First-principles data

Compound & Symmetry & Case & experiment & Theory & Remark & Highest-frequency Γ mode without LO–TO splitting [cm⁻¹] \\
\hline
alpha-BeCl₂ & Ibam, orthorhombic & - & - & PBE+D3(BJ) & without LO-TO splitting & 692 \\
NaScO₂ & I4₁/amd, tetragonal & under an applied pressure of 4.5 GPa & - & DFT (PBEsol) & without LO-TO splitting & 503 \\
Bi₂S₃ & R3̄m, rhombohedral & +1.5% isotropic strain within the (0001) plane & - & rev-vdW-DF2 & without LO-TO splitting & 249 \\
W₂Mo₃N₅ & P6̄m2, hexagonal & - & - & MACE-MPA-0 (machine-learned potential) & without LO-TO splitting & 592 \\
vacancy-ordered double perovskite Cs₂SnCl₆ & - & (001)-plane biaxial strain: +2%, cell clamped out of plane & unstrained Cs2SnCl6 (vacancy-ordered double perovskite, Fm-3m): highest zone-centre phonon 308 cm⁻¹ (powder, Raman spectroscopy) & DFT (PBEsol) & without LO-TO splitting & 282 \\
Li₄Mg₂SiGeO₈ & Pm, monoclinic & - & - & MACE-MPA-0 (machine-learned potential) & without LO-TO splitting & 852 \\
pyrochlore Y₂Hf₂O₇ & Fd3̄m, cubic & - & - & SevenNet-0 (machine-learned potential) & without LO-TO splitting & 781 \\
NiAs-type NiTe & P63/mmc & -0.5% biaxial strain in the (0001) plane & - & SevenNet-l3i5 (machine-learned potential) & without LO-TO splitting & 223 \\
MgCaF₄ & Cmmm, orthorhombic & - & - & DFT (PBE) & without LO-TO splitting & 460 \\
In₃P₂Sb & P3m1, trigonal & - & In3P2Sb (alloy, F-43m): highest zone-centre phonon 295 cm⁻¹ (film, room-temperature Raman scattering) & PET-OMAD-S+D3(BJ) (machine-learned potential) & without LO-TO splitting & 325 \\
CuPt-ordered InGaSb₂ & - & - & - & DFT (PBE) & without LO-TO splitting & 200 \\
Mg₂SnS₃ & P3̄m1, trigonal & - & - & PET-OMat-S (machine-learned potential) & without LO-TO splitting & 338 \\
MgCuH₃F & Amm2, orthorhombic & - & - & DFT (PBEsol) & without LO-TO splitting & 1430 \\
WC-type NbN & - & - & - & PET-OMAD-S (machine-learned potential) & without LO-TO splitting & 540 \\
VZn₂Al & P4/mmm, tetragonal & (100)-plane biaxial strain: -3%, cell clamped out of plane & - & DFT (PBE) & without LO-TO splitting & 363 \\
tetragonal perovskite BaTiO₃ & - & uniaxially strained by +2% along [100], zero transverse strain & unstrained BaTiO3 (P4mm): highest zone-centre phonon 515 cm⁻¹ (single crystal, Raman) & SevenNet-l3i5 (machine-learned potential) & without LO-TO splitting & 565 \\
SiO₂ & P6₃22, hexagonal & under an applied pressure of 2 GPa & SiO2 (P42/mnm) at ambient pressure: highest zone-centre phonon 966.2 cm⁻¹ (Raman) & PBEsol+D3(BJ) & without LO-TO splitting & 1285 \\
cubic AlN & F4̄3m, cubic & - & AlN (F-43m): highest zone-centre phonon 646 cm⁻¹ (film, infrared spectroscopic ellipsometry) & AM05 & without LO-TO splitting & 661 \\
Na2CaSe2 & Ibam & - & - & PET-OMat-S+D3(BJ) (machine-learned potential) & without LO-TO splitting & 280 \\
LaIr₃Si₂ & P6/mmm, hexagonal & - & - & vdW-DF & without LO-TO splitting & 400 \\
La₂MoO₆ & P3̄1m, trigonal & - & - & PET-OMat-S (machine-learned potential) & without LO-TO splitting & 716 \\
Li2In2SSe3 & C2 & - & - & MACE-MPA-0 (machine-learned potential) & without LO-TO splitting & 342 \\
GeSiO₃ & Amm2, orthorhombic & - & - & SevenNet-0 (machine-learned potential) & without LO-TO splitting & 906 \\
CrMnS₂ & Imm2, orthorhombic & - & - & MACE-MPA-0 (machine-learned potential) & without LO-TO splitting & 246 \\